DFT results

Ag1 Al1 Sr2 in P21/m by LDA -> density of electronic states g(E) within roughly 0.2 eV on either side of the Fermi level 0.760 states/eV per atom
Ag1 Mg1 Y2 in P4/mmm by PET-OMat-S (machine-learned potential) -> mean atomic volume 25.6 Å³/atom
P14 Sn1 Zn1 in Pnma, uniaxial strain ε = -1.5% along [010] by optB88-vdW -> calculated band gap Eg 1.28 eV; vs experiment: unstrained P14 Sn1 Zn1 (Pnma): band gap 1.6 eV
Hf2Te in C2/m, +3% biaxial strain in the (001) plane by HSE06 -> calculated band gap Eg 0.00 eV
BaSb3 in P21/c, -2.4% biaxial strain in the (001) plane by r²SCAN -> mean atomic volume 36.4 Å³/atom
TiPdGe in P-6m2 by LDA -> mean atomic volume 14.7 Å³/atom; vs experiment: TiPdGe (P-62m): volume 15.52 Å³/atom (293 K, diffraction)
Cu1 F1 S1 Sr1 in P4/nmm, uniaxial strain ε = -1.2% along [001] by HSE06 -> mean atomic volume 16.9 Å³/atom; vs experiment: unstrained Cu1 F1 S1 Sr1 (P4/nmm): volume 16.94 Å³/atom (diffraction)
La1 Rh1 Si2 Tl4 in P4/mmm by r²SCAN -> G_VRH 13.11 GPa, Young's modulus E in the Hill approximation 36.75 GPa, elastic stiffness constant C11 77.60 GPa, elastic stiffness constant C12 69.05 GPa, elastic stiffness constant C13 50.94 GPa, elastic stiffness constant C33 71.39 GPa
MoZrTi2O8 in P422, at 4.5 GPa by PBEsol+DMFT -> highest long-lived on-site d-electron moment in the paramagnetic (PM) phase 1.796 μ_B, largest instantaneous d-shell magnetic moment 2.151 μ_B
Ge1 N1 Sc3 in Pm-3m, under an applied pressure of 3 GPa by WC -> density of electronic states g(E) within roughly 0.2 eV on either side of the Fermi level 0.572 states/eV per atom
Bi1 Cu1 Hf2 N4 in Cmcm by WC -> formation enthalpy -0.95 eV atom⁻¹
Fe5 Ni6 Pd1 in Cmmm by PBEsol+DMFT -> highest long-lived on-site d-electron moment in the paramagnetic (PM) phase 2.398 μ_B, largest instantaneous d-shell magnetic moment 2.673 μ_B